NaLuO2 [I4_1/amd], gap: HSE06, wavelength: 589, thickness: 500 by HSE06, changed by as much as spin-orbit coupling changes PBE's -> calculated band gap with spin-orbit coupling 5.68 eV
Rb5I3BrCl [Imm2] by r2SCAN+rVV10 -> formation energy -1.86 eV/atom
Li2SnS3 [C2/c] by DFT (r2SCAN) -> energy given off on taking up O2 4.75 eV per molecule, mass that the first step takes up as O2 28.0 %
Ba2NiTiS4 [Fddd] by DFT (PBE) -> magnetic moment 0.00 μB/atom
PrFe2B6 [Cmmm] by DFT (PBE) (remark: 4f moments left out) -> largest atomic moment 1.22 μB, magnetisation 0.00 T, size of the spin polarisation at Fermi level 0.0 %, lead of parallel spins over the best other order -19 meV per magnetic atom
RbBr7 [R-3m] by hybrid DFT (HSE06) -> calculated least direct gap 2.17 eV
Na5Mg2Mn5O14 [Cmcm] by r2SCAN+rVV10 -> volume 10.8 Å³/atom
CuCr2Se3Br [R-3m] by DFT (r2SCAN) -> largest atomic moment 2.96 μB, magnetisation 0.48 T, size of the spin polarisation at Fermi level 98 %, lead of parallel spins over the best other order 16 meV per magnetic atom [observed: CuCr2Se3Br (spinel, Fd-3m): saturation moment per atom = 0.75 μB]
K5Na7O6 [P1] by hybrid DFT (HSE06) -> calculated least direct gap 3.14 eV
K2PdI2Br4 [Imm2] by r2SCAN+rVV10 -> volume 32.2 Å³/atom
Cs4FeS5 [P-1] by r2SCAN+rVV10 -> volume 35.5 Å³/atom
NaTaO2 [P6_3/mmc] by hybrid DFT (HSE06) -> calculated least direct gap 2.38 eV
K2Cd3Pb [P6_3/mmc] by DFT (PBE) -> magnetic moment 0.00 μB/atom
CsKMnAl4O9 [Cmcm] by r2SCAN+U -> volume 12.0 Å³/atom
Ag2V3PoS6 [P-62m] by DFT (r2SCAN) -> volume 18.4 Å³/atom
CrCO3 [P2_1/m] by r2SCAN+U -> largest atomic moment 3.15 μB, magnetisation 0.00 T, lead of parallel spins over the best other order -12 meV per magnetic atom
CrB2O4 [I-4], double counting: following, kelvin: 600 by PBEsol+DMFT at 600 K -> magnetic ions' share of the states at the poorer edge of the gap by DMFT, taken as 0 if there is no gap or a wide band sets it 87 %, mean lasting moment of the Cr atoms by DMFT 3.9 μB
ThNi2Sn2 [P4/nmm] by DFT (r2SCAN) -> volume 19.7 Å³/atom
spinel cobalt(II) orthosilicate by PBEsol+DMFT at 600 K, paramagnetic -> largest instantaneous local moment along one axis by DMFT 2.90 μB, paramagnet's largest lasting local moment along one axis by DMFT 2.9 μB, gap of the paramagnet by DMFT 4.2 eV
wurtzite manganese monoxide [P6_3mc] by DFT (r2SCAN) -> magnetic moment 0.00 μB/atom
Lu2SnC MAX phase by DFT (r2SCAN) -> density 9.73 g/cm³, energy above competing phases -55 meV/atom, cohesive energy 5.60 eV/atom, states at Fermi level 0.29 per eV per atom
calcium ferrite (CaFe2O4) [P-6] by r2SCAN+U -> magnetic moment 0.00 μB/atom
Gd4Zr3O12 [P-1] by DFT (r2SCAN) -> largest atomic moment 6.84 μB, magnetisation 0.00 T, lead of parallel spins over the best other order -3 meV per magnetic atom
NaGdBr3Cl [P-1] by r2SCAN+rVV10 -> density 4.53 g/cm³, energy above competing phases 18 meV/atom, cohesive energy 3.98 eV/atom
MgInGaTe4 [I-4] by DFT (r2SCAN) -> electronic permittivity by r2SCAN 7.42
ilmenite-type potassium metaantimonate by optB86b-vdW -> volume 15.6 Å³/atom [observed: volume = 15.11 Å³/atom (diffraction)]
PdAu2Ga6 [I4/mmm] by DFT (r2SCAN) -> magnetic moment 0.00 μB/atom
CsTl3Cl4 [Im-3m] by r2SCAN+rVV10 -> density 6.35 g/cm³, energy above competing phases 22 meV/atom, cohesive energy 3.11 eV/atom
NaLi4AuO4 [C2/m] by DFT (r2SCAN) -> magnetic moment 0.00 μB/atom
RbCaBi [Pnma] by hybrid DFT (HSE06) -> calculated band gap 1.32 eV
NiMo2O6 [Pbcn] by r2SCAN+U -> calculated least direct gap 1.18 eV
Y6Se9S2 [Pm] by DFT (r2SCAN) -> formation energy -1.92 eV/atom